tetragonal Cl4CsH2Rb (I422), pressure: 1.5 GPa
functional: DD-PBE0
calculated band gap Eg: 8.67 eV

monoclinic Ag2CdS2Se2Si (C2), -1.6% [010] uniaxial strain
functional: DFT (PBEsol)
me*: 0.12 mₑ

V11Mo (Immm)
functional: DFT (PBEsol)
V/N: 13.1 Å^3/atom

monoclinic Sb3ScSe4Te2 (Cm), -3% axial strain along [010] at fixed cross-section
functional: mTASK
orientationally averaged effective hole mass (harmonic average): 0.485 mₑ

α-PbO2-type tin dioxide (Pbcn)
functional: HSE12s
calculated band gap Eg: 3.50 eV
experiment: SnO2 (Pbcn): band gap = 3.74 eV (film, optical transmission)

orthorhombic AsPSr (Pna21)
functional: PET-OMAD-S (machine-learned potential)
V/N: 28.1 Å^3/atom

monoclinic Fe3Ir5 (P2/m)
functional: MACE-MPA-0 (machine-learned potential)
ΔEf: -0.04 eV/atom

CuInTe2 (I-42d)
functional: PET-OMAD-S+D3(BJ) (machine-learned potential)
incompressibility: 55 GPa
experiment: bulk modulus = 45.4 GPa

orthorhombic ordered Ba0.25Ca0.75O (Cmmm)
functional: HSE06 hybrid DFT
volumetric mass density: 4.249 g/cm3
average distance from each atom to its closest neighbor: 2.455 Å
lattice constant a: 7.110 Å
b-axis lattice constant: 10.02 Å
c-axis lattice parameter: 3.527 Å
average nearest-neighbor distance at the 6-coordinate O site: 2.506 Å

trigonal MgSe2Te4Zn5 (P3m1)
functional: PET-OMat-S (machine-learned potential)
V/N: 28.3 Å^3/atom

tetragonal Ga7Pt2Sc (I4/mmm), ε_biax = +2.4% in the (110) plane, all other strains zero
functional: r2SCAN meta-GGA
remark: doubtful
energy difference ΔE with respect to the unstrained lattice: 14.09 meV atom⁻¹

Fr2PdH4 (I4/mmm)
functional: r²SCAN+rVV10
ΔEf: -0.31 eV/atom

rhombohedral LaMg2O6Ta (R-3), +3% [11-20] uniaxial strain
functional: r2SCAN meta-GGA
energy difference ΔE with respect to the unstrained lattice: 7.723 meV atom⁻¹
tension-positive uniaxial stress: 6.643 GPa

tetragonal La3Ni2S6 (I4/mmm)
functional: r2SCAN meta-GGA
electronic DOS in a window of about ±0.4 eV centered on the Fermi energy: 0.450 states/eV per atom

WRu6Si5 (Cmmm)
functional: r2SCAN meta-GGA
electronic DOS in a window of about ±0.4 eV centered on the Fermi energy: 0.645 states/eV per atom
VRH shear modulus G: 91.50 GPa
aggregate Young's modulus Y (VRH): 247.1 GPa
polycrystalline Poisson's ratio ν (Hill average): 0.350
polycrystalline longitudinal sound velocity: 6.312 km s⁻¹
transverse acoustic velocity vT in polycrystalline form: 3.030 km s⁻¹

orthorhombic LuNO2Zr (Imma)
functional: MACE-MPA-0 (machine-learned potential)
frequency of the lowest Γ-point optical mode (negative values denote imaginary frequencies): -190.3 1/cm